{"formula": "WMoS3Se", "sg": "P3m1", "case": "+1% biaxial strain in the (0001) plane", "xc": "PBE+D3(BJ)", "cell volume per atom [Å3/atom]": 18.2}
{"formula": "BaTiV2O8", "sg": "I-4m2", "case": "at 6 GPa", "xc": "LDA", "cell volume per atom [Å3/atom]": 12.5}
{"formula": "SnSi7Ge8", "sg": "Pm", "case": "-1% biaxial strain in the (100) plane", "xc": "GGA-PBEsol", "a [Å]": 6.901, "b [Å]": 3.928, "cell length c [Å]": 13.02, "density ρ [g cm⁻³]": 4.278, "avg. NN distance r_NN [Å]": 2.391, "shortest bond length from Si to its first coordination sphere [Å]": 2.345}
{"formula": "W2MoSi6", "sg": "C222", "case": "+2% biaxial strain in the (001) plane", "xc": "GGA-PBE", "energy difference ΔE with respect to the unstrained lattice [meV/atom]": 12.58, "average in-plane stress (σ_xx + σ_yy)/2 (tensile > 0) [GPa]": 7.215}
{"formula": "NaZnAs", "sg": "P4/nmm", "xc": "GGA-PBEsol", "calculated E_g [eV]": 0.41}
{"formula": "W2SeTe3", "sg": "P3m1", "case": "-1.6% biaxial strain in the (0001) plane", "xc": "r²SCAN", "calculated smallest valence-to-conduction band gap at the same k-point [eV]": 1.248}
{"formula": "Sc2PBr2Cl", "sg": "Pmmm", "case": "-1% biaxial strain in the (010) plane", "xc": "PET-OMat-S (machine-learned potential)", "cell volume per atom [Å3/atom]": 24.4}
{"formula": "otavite (CdCO3)", "xc": "SevenNet-l3i5 (machine-learned potential)", "cell volume per atom [Å3/atom]": 12.1, "lab value": "volume = 11.39 Å³/atom (diffraction)"}
{"formula": "SrCa3Hg2Sn2", "sg": "P-4m2", "case": "+1.5% uniaxial strain along [001]", "xc": "PET-MAD-S 1.6 (machine-learned potential)", "energy difference ΔE with respect to the unstrained lattice [meV/atom]": 1.691, "uniaxial normal stress (compression negative) [GPa]": 1.241}
{"formula": "SnSiO4", "sg": "P-3m1", "xc": "GGA-PBE", "cell volume per atom [Å3/atom]": 22.3}
{"formula": "HfZrO4", "sg": "I41/a", "case": "-0.5% uniaxial strain along [001]", "xc": "SevenNet-l3i5 (machine-learned potential)", "cell volume per atom [Å3/atom]": 11.5}
{"formula": "rock-salt HfN", "xc": "r²SCAN", "remark": "without LO-TO splitting", "highest Γ-point phonon frequency [cm-1]": 500}
{"formula": "HfZrWC", "sg": "P-6m2", "case": "-1% uniaxial strain along [0001]", "xc": "GGA-PBEsol", "cell volume per atom [Å3/atom]": 15.9}
{"formula": "tetragonal SrZrO3", "sg": "I4/mcm", "xc": "GGA-PBEsol", "energy difference ΔE with respect to the Cmcm phase [meV/atom]": 2.57}
{"formula": "InAl2Sb3", "sg": "P3m1", "xc": "GGA-PBEsol", "elastic stiffness coefficient c13 [GPa]": 27.89, "elastic stiffness coefficient c33 [GPa]": 94.44, "elastic stiffness coefficient c44 [GPa]": 22.80, "ν_VRH": 0.280, "empirical-model Hv [GPa]": 3.897, "longitudinal wave velocity of the polycrystalline aggregate [km s⁻¹]": 4.206}
{"formula": "SrCdSnH2", "sg": "P3m1", "xc": "MACE-MPA-0 (machine-learned potential)", "bulk modulus [GPa]": 42}
{"formula": "NaAu3S2", "sg": "C2/m", "case": "at 6 GPa", "xc": "r²SCAN", "remark": "doubtful: the gap is so narrow that the bands may be crossed or inverted", "calculated E_g [eV]": 0.02}
{"formula": "K2TaVO6", "sg": "Fm-3m", "xc": "MACE-MPA-0 (machine-learned potential)", "longitudinal wave velocity of the polycrystalline aggregate [km s⁻¹]": 7.572, "S-wave velocity of the polycrystalline material [km s⁻¹]": 4.432, "Debye temperature Θ_D from the average sound velocity [K]": 634.6}
{"formula": "SbNb2AsO10", "sg": "Pm", "xc": "PET-OMAD-S (machine-learned potential)", "remark": "without LO-TO splitting", "highest Γ-point phonon frequency [cm-1]": 946}
{"formula": "TaMoS3Se", "sg": "P3m1", "case": "+1% biaxial strain in the (0001) plane", "xc": "GGA-PBEsol", "density of states within about 0.2 eV of the Fermi energy [states/eV per atom]": 0.437}
{"formula": "anatase TiO2", "sg": "I41/amd", "xc": "PET-OMAD-S (machine-learned potential)", "lowest q = 0 optical phonon frequency ν_opt (minus sign if imaginary) [cm-1]": 125.1}
{"formula": "NaMgHBr2", "sg": "Pmmm", "xc": "MACE-MPA-0 (machine-learned potential)", "remark": "without LO-TO splitting", "highest Γ-point phonon frequency [cm-1]": 1451}
{"formula": "2H-SnS2", "sg": "P-3m1", "case": "-1.6% biaxial strain in the (0001) plane", "xc": "PBE+D3(BJ)", "cell volume per atom [Å3/atom]": 22.1}
{"formula": "Sn2N2S", "sg": "Immm", "xc": "revPBE", "bulk modulus [GPa]": 85}
{"formula": "zinc-blende CdTe", "sg": "F-43m", "case": "+1.2% uniaxial strain along [110]", "xc": "r²SCAN", "orientationally averaged effective hole mass (harmonic average) [m0]": 0.212, "energy difference ΔE with respect to the unstrained lattice [meV/atom]": 0.542, "uniaxial normal stress (compression negative) [GPa]": 0.471, "lab value": "unstrained CdTe (zincblende, F-43m): hole mass = 0.66 m_e"}
{"formula": "TiSiC2", "sg": "P3m1", "xc": "GGA-PBE", "static dielectric constant κ": 19.6}
{"formula": "Pt", "sg": "Fm-3m", "xc": "WC", "calculated E_g [eV]": 0.00, "lab value": "band gap = 0 eV (a metal, no gap)"}
{"formula": "RuWCN", "sg": "Pmn21", "xc": "PET-MAD-S 1.6 (machine-learned potential)", "bulk modulus [GPa]": 273}
{"formula": "AgCuN", "sg": "P63/mmc", "case": "started as P63mc", "xc": "GGA-PBEsol", "density of states within about 0.2 eV of the Fermi energy [states/eV per atom]": 0.606, "energy difference ΔE with respect to the P63/mmc phase [meV/atom]": 0.52}
{"formula": "RhCoPt2", "sg": "C2/m", "case": "+1% uniaxial strain along [001]", "xc": "GGA-PBEsol", "magnetic moment [μ_B/atom]": 0.75}
{"formula": "WMoO6", "sg": "Pm", "xc": "GW (G0W0@PBE)", "calculated smallest valence-to-conduction band gap at the same k-point [eV]": 3.684}
{"formula": "wurtzite MgS", "xc": "r²SCAN", "cell volume per atom [Å3/atom]": 22.7, "lab value": "MgS (Fm-3m): volume = 17.61 Å³/atom (diffraction)"}